Computed values

DFT-r2SCAN run on Y2ZnGeN4 (I-4) finished: lowest optical phonon at the zone centre (negative if imaginary) = 153.8 cm⁻¹
LAK run on RbAuSe (Cmcm) finished: formation energy = -0.96 eV/atom
DFT-PBEsol run on BeSiP2 (I-42d) finished: volume = 16.5 Å³/atom
rev-vdW-DF2 run on 2H-SnS2 (P-3m1), +2.25% shear strain between [1-100] and [0001] finished: lowest optical phonon at the zone centre (negative if imaginary) = 192.0 cm⁻¹, mean lattice thermal conductivity at 300 K = 9.388 W/(m K), lattice thermal conductivity across the c axis at 300 K = 13.05 W/(m K), mean lattice thermal conductivity at 300 K with a single isotope of each element = 9.569 W/(m K); vs experiment: SnS2 (P-3m1): thermal conductivity 3.45 W/(m K) (nanostructure, 16 nm, in the basal plane, 295 K, microfabricated thermoelectric measurement platform)
DFT-r2SCAN run on FeSi (Pm-3m), -1% biaxial strain in the (111) plane finished: lattice constant a = 2.717 Å, density = 6.947 g/cm³, mean distance to the nearest neighbour = 2.343 Å, shortest distance from Si to its first shell of neighbours = 2.343 Å, longest distance from Si to its first shell of neighbours = 2.385 Å, strain normal to the (111) plane = 0.997 %; vs experiment: FeSi (Pm-3m): a = 2.77 Å (film, X-ray diffraction); unstrained FeSi (P213): density 6.1 g/cm³ (300 K)
DFT-HSE06 run on Zr3Si4C7 (R3m) finished: formation energy = -0.07 eV/atom
DFT-PBEsol run on La3SnC (Imm2), on the lattice of La3SnO finished: mean distance to the nearest neighbour = 2.585 Å, mean distance from the C site to its 5 nearest neighbours = 2.467 Å
DFT-PBEsol run on Ca6Ni3PdRh2 (Immm) finished: formation energy = -0.12 eV/atom
DFT-r2SCAN run on MgLa3Y2 (P4/mmm) (remark: doubtful: it relaxed to a cell whose proportions differ from the given one's by over 8%) finished: volume = 34.4 Å³/atom
DFT-PBEsol run on ordered Cd0.2Hg0.2Zn0.6S (Imm2) finished: mean electron effective mass = 0.12 m_e
DFT-PBEsol run on Al4As3Bi (Amm2) finished: calculated band gap = 0.16 eV
r2SCAN+D3(BJ) run on WMo2S2Se4 (Cm) finished: lowest optical phonon at the zone centre (negative if imaginary) = 96.23 cm⁻¹
SevenNet-0 (machine-learned potential) run on Ca2ThTe2S2 (Cmmm) finished: transverse speed of sound in a polycrystal = 1.824 km/s, elastic Debye temperature = 192.4 K
HSE06+D3(BJ) run on Bi3SbTe4Br4 (Cm) finished: bulk modulus = 23 GPa
MACE-MPA-0 (machine-learned potential) run on MgLa2 (P4/mmm) finished: volume = 33.1 Å³/atom
DFT-r2SCAN run on Ga3PAs2 (P3m1), +1.5% uniaxial strain along [0001] finished: energy relative to the unstrained cell = 2.144 meV/atom, uniaxial stress, positive in tension = 2.256 GPa